DFT results

HSE06 gives Cs2Li4Br3Cl3 (I222) a volume of 28.0 Å³ per atom.

r2SCAN+D3(BJ) gives ZrTiSe4 (P2/m) a volume of 23.7 Å³ per atom. Experimentally, ZrTiSe4 (P2/m) has a volume of 23.13 Å³/atom (diffraction).

r2SCAN+rVV10 predicts that AlB$_2$N$_3$ (Cm, #8) (at p = 12 GPa) has a volume of 8.1 Å³ per atom.

BEEF-vdW gives chalcostibite copper antimony disulfide (Pnma, #62) (at p = 8 GPa) a volume of 19.3 Å³ per atom. Measurements on CuSbS2 (Pnma) at ambient pressure find a volume of 20.70 Å³/atom (diffraction).

r²SCAN gives Cd2ZnSSe2 (P3m1) a volume of 25.6 Å³ per atom.

HSE06 predicts that Cu$_2$TeF$_6$ (P-31m, #162) has a volume of 14.1 Å³ per atom.

r2SCAN+D3(BJ) predicts that Hf$_2$SnS$_4$Se$_2$ (P-3m1, #164) has a volume of 23.7 Å³ per atom.

MACE-MPA-0+D3(BJ) (machine-learned potential) predicts that Cu8Se3O (F-43m) has a volume of 20.1 Å³ per atom.

rVV10 gives ZrMoSe$_4$ (Pmmn, #59) a volume of 23.4 Å³ per atom.

HSE06 gives MgPb3Sn2S6 (C2/m) (at 4 GPa) a volume of 23.0 Å³ per atom.

r²SCAN predicts that InGa7As8 (R3m) has a volume of 23.4 Å³ per atom.

SCAN+rVV10 gives Ti$_5$Ir$_3$ (P4/mmm, #123) a volume of 14.8 Å³ per atom.

PET-MAD-S 1.6 (machine-learned potential) predicts that SrTl2P2 (C2/m) has a volume of 27.9 Å³ per atom.

Stillinger-Weber (force field) predicts that ordered Cd$_{0.25}$Zn$_{0.75}$Se$_{0.5}$Te$_{0.5}$ (Pm, #6) has a volume of 26.8 Å³ per atom.

r²SCAN gives ordered Mg$_{0.8}$Zn$_{0.2}$Se (R-3m, #166) a volume of 20.2 Å³ per atom.

revTPSS gives Ta$_2$SiC (P6$_3$/mmc, #194) a volume of 13.6 Å³ per atom.

LDA gives SnGe3SeTe3 (R3m) a volume of 25.8 Å³ per atom.

r²SCAN gives CSi2Ge3 (Imm2) a volume of 17.9 Å³ per atom.

HSEsol predicts that BaCa$_2$S$_3$ (Immm, #71) has a volume of 25.7 Å³ per atom.

r2SCAN-L gives TiPtCu$_4$ (F-43m, #216) a volume of 12.9 Å³ per atom.

PBEsol predicts that Nb$_6$Cu$_5$Rh (C2/m, #12) has a volume of 14.6 Å³ per atom.

r²SCAN predicts that TaPd2 (Cmcm) (+0.8% biaxial strain in the (001) plane) (remark: doubtful) has a volume of 16.0 Å³ per atom. Experimentally, unstrained TaPd2 (Immm) has a volume of 15.36 Å³/atom (diffraction).

PBEsol predicts that MnWB$_4$ (Immm, #71) has a volume of 8.3 Å³ per atom.

vdW-DF-cx predicts that Ca$_2$PdH$_4$ (I4/mmm, #139) has a volume of 12.0 Å³ per atom.

LDA predicts that RuCuIr$_2$ (Fm-3m, #225) (remark: doubtful) has a volume of 13.3 Å³ per atom.

r²SCAN gives LaLuCo$_2$Si$_2$ (Imma, #74) (ε_[100] = -2.4%, uniaxial) a volume of 18.3 Å³ per atom.

r²SCAN predicts that Nb2V4N3 (C2) has a volume of 11.4 Å³ per atom.

r²SCAN gives Cr2Mn3Al (P4/mmm) (-1.5% biaxial strain in the (001) plane) a volume of 11.0 Å³ per atom.

PET-OMAD-S (machine-learned potential) gives Nb$_5$W (Cmmm, #65) a volume of 17.2 Å³ per atom.

vdW-DF3-opt2 gives TaNb$_2$Mo$_3$ (P4/mmm, #123) a volume of 16.5 Å³ per atom.

r2SCAN+D3(BJ) gives MgVPO2F8 (Cm) a volume of 13.3 Å³ per atom.

PBE0 predicts that ordered Mg$_{0.25}$Hg$_{0.25}$Zn$_{0.5}$Te (P3m1, #156) (biaxial ε$_∥$ = -3%, (0001) plane) has a volume of 30.4 Å³ per atom.